Calculated properties

| Formula | Symmetry | Case | lab value | Theory | Remark | Result |
|---|---|---|---|---|---|---|
| hexagonal CaAgBi | P6_3mc, #186 | electron transport | - | HSE06 with spin–orbit coupling | - | thermopower S with 1e+18 carriers/cm³ at 900 K -71 μV K⁻¹; thermopower S with 1e+19 carriers/cm³ at 900 K -76 μV K⁻¹; thermopower S with 1e+20 carriers/cm³ at 900 K -113 μV K⁻¹; thermopower S with 1e+21 carriers/cm³ at 900 K -119 μV K⁻¹ |
| Ba2Sc2O5 | Pbam | electrons | - | r²SCAN with spin–orbit coupling | - | maximum power factor divided by relaxation time at 300 K with a Seebeck coefficient magnitude of at least 100 μV/K 5.1 ×10¹⁰ W/(m K² s) |
| orthorhombic PbB4O7 | Pmn2_1, #31 | - | - | DFT (r2SCAN) | - | highest linear electro-optical (Pockels) coefficient 3.09 pm/V; (n³r)_max 22.0 pm/V; max. EO figure of merit n³r/εr (εr parallel to the field) 1.37 pm/V |
| monoclinic Ag2CuF6 | P2_1/c, #14 | - | - | hybrid DFT (HSE06) | - | electronic dielectric constant 3.55; optical index n 1.88; Δn 0.242; sub-bandgap reflectance 0.094; high-frequency polarizability α∞ 13.4 Å³ per formula unit |
| AgCuCdSiSe4 | I-4 | electrons | - | HSE06 with spin–orbit coupling | - | thermopower S with 1e+18 carriers/cm³ at 300 K -242 μV K⁻¹; thermopower S with 1e+19 carriers/cm³ at 300 K -88 μV K⁻¹; thermopower S with 1e+20 carriers/cm³ at 300 K -24 μV K⁻¹ |
| BaCaSiS4 | P21/m | electrons | - | HSE06 with spin–orbit coupling | - | thermopower S with 1e+18 carriers/cm³ at 900 K -612 μV K⁻¹; thermopower S with 1e+19 carriers/cm³ at 900 K -415 μV K⁻¹; thermopower S with 1e+20 carriers/cm³ at 900 K -224 μV K⁻¹; thermopower S with 1e+21 carriers/cm³ at 900 K -76 μV K⁻¹ |
| orthorhombic CsGdMnSe3 | Cmcm, #63 | - | - | r²SCAN+rVV10 | - | isochoric specific heat capacity (298 K) 0.248 J g⁻¹ K⁻¹ |
| orthorhombic-I ZrO2 | Pbca, #61 | electron transport | - | r²SCAN with spin–orbit coupling | - | thermopower S with 1e+18 carriers/cm³ at 600 K -733 μV K⁻¹; thermopower S with 1e+19 carriers/cm³ at 600 K -534 μV K⁻¹; thermopower S with 1e+20 carriers/cm³ at 600 K -337 μV K⁻¹; thermopower S with 1e+21 carriers/cm³ at 600 K -150 μV K⁻¹ |
| rhombohedral Ca3SF3 | R-3, #148 | temperature: 300 K | - | DFT (r2SCAN) | - | 50% thermal conductivity accumulation frequency at 100 nm grain size 86 cm^-1; 90% thermal conductivity accumulation frequency at 100 nm grain size 205 cm^-1 |
| tetragonal Ba2TaVO6 | I4/mmm, #139 | - | - | r²SCAN+U | - | average second-order on-site IFC of Ba atoms 125 N/m; average second-order on-site IFC of Ta atoms 468 N/m; average second-order on-site IFC of V atoms 266 N/m; average second-order on-site IFC of O atoms 181 N/m |
| BiInTa2O8 | P-1 | - | - | DFT (r2SCAN) | - | one-dimensional rms displacement of Bi atoms at 298 K 0.083 Å; one-dimensional rms displacement of In atoms at 298 K 0.068 Å; one-dimensional rms displacement of Ta atoms at 298 K 0.059 Å; one-dimensional rms displacement of O atoms at 298 K 0.082 Å |
| tetragonal MgCd3Te4 | I-42m, #121 | - | - | DFT (r2SCAN) | - | temperature derivative of the energy gap at 300 K -0.47 meV/K; zero-point motion correction to the bandgap -60 meV; band-gap renormalisation ΔEg at T = 300 K -170 meV; temperature-induced bandgap shift from 0 K to 300 K -110 meV; ⟨ε∞⟩ 6.70 |
| α-HfNBr | - | - | - | r²SCAN+rVV10 | - | calculated lowest direct bandgap including spin-orbit interaction 2.53 eV |
| tetragonal SmRh4B4 | P4_2/nmc, #137 | - | - | DFT (r2SCAN) | without LO-TO splitting | highest Γ-point phonon frequency 735 cm^-1 |
| rhombohedral CuInS2 | R3m, #160 | - | CuInS2 (I-42d): highest zone-centre phonon 328 cm⁻¹ (infrared spectroscopy) | DFT (r2SCAN) | has imaginary modes; without LO-TO splitting | highest Γ-point phonon frequency 331 cm^-1 |
| orthorhombic Sn2IF3 | C222_1, #20 | - | - | DFT (r2SCAN) | - | conduction-band Fröhlich electron–phonon coupling constant 3.14; conduction-band polaron binding energy 86 meV; polaronic electron mass 0.97 m₀; hole Fröhlich coupling constant 3.96; hole polaron binding energy 109 meV; effective mass of the hole polaron 2.1 m₀ |